Calculated properties

r²SCAN+rVV10 run on Na5Bi6Te12 (space group P2/m, #10) finished: total magnetic moment per atom = 0.0 Bohr magnetons per atom
r2SCAN meta-GGA run on rock-salt MnN (space group Fm-3m) finished: elongation of the Wulff shape = 1, degree of flatness of the equilibrium particle shape = 1, area fraction of the dominant facet family in the Wulff shape = 100 %, ⟨γ⟩_Wulff = 0.98 J m-2, formation energy of a 5 nm nanoparticle = -0.504 eV atom⁻¹
r²SCAN+rVV10 run on Cs2Rb3Na2Ag8V5O20 (space group I222, #23) finished: heat of formation = -1.8 eV atom⁻¹
r²SCAN+rVV10 run on BaO (space group P63/mmc, #194) finished: volume per atom = 21 Å³/atom
r²SCAN+U+rVV10 run on Cu(HSO4)2 (space group P21/c, #14) (remark: the magnetic order is undecided) finished: max. atomic moment = 0.78 μ_B, saturation magnetization = 0.08 T, E(lowest non-FM order) − E(FM) = 0.3 meV per magnetic atom
r2SCAN meta-GGA run on Ag2Se (space group P212121, #19) finished: heat of formation = -0.1 eV atom⁻¹ [observed: formation enthalpy = -42.8 kJ/mol (at 298 K, by solid-state galvanic cell measurements)]
r²SCAN+rVV10 run on Cs2PdAu2(010) (space group Cmcm, #63) finished: surface energy = 0.3 J m-2
HSE06 hybrid DFT run on Li2GaRhTi2O8 (space group Cmc21) finished: computed minimum vertical gap between the valence and conduction bands = 3.01 eV